Calculated properties

We ran r²SCAN on Zr3Bi2Te in P63/mmc (no spin) and found that its ρ_calc is 8.52 g/cm³, its cohesive energy per atom is 4.54 eV per atom and its N(EF) is 0.63 per eV per atom.

When TiNiB in Pnma is calculated with r²SCAN, the bulk modulus B0 is 231 GPa.

We ran r2SCAN+U on CsYNiF6 in F-43m and found that its maximum local moment m_max is 1.78 μ_B, its magnetization is 0.00 T and its energy gain of the FM state over the most stable alternative spin configuration is -1 meV per magnetic atom.

When Hf5Al3N in P63/mcm is calculated with r²SCAN, the cell volume per atom is 18 Å3/atom.

When monoclinic NaSbS2 in C2/c is calculated with HSEsol, the computed E_gap is 1.4 eV. When NaSbS2 (C2/c) is measured, the band gap is 1.73 eV (monoclinic, powder, 300 K, UV-Vis diffuse reflectance).

We ran r²SCAN on NaPF6 in P-31c and found that its formation energy from the elements is -3.0 eV per atom.

When AgPdF6 in P-1 is calculated with r2SCAN+rVV10, the ρ_calc is 5.33 g/cm³, the energy relative to competing phases is -44 meV per atom and the cohesive energy per atom is 3.05 eV per atom.

We ran r²SCAN on KLuCdF6 in P-6 and found that its formation energy from the elements is -3.5 eV per atom.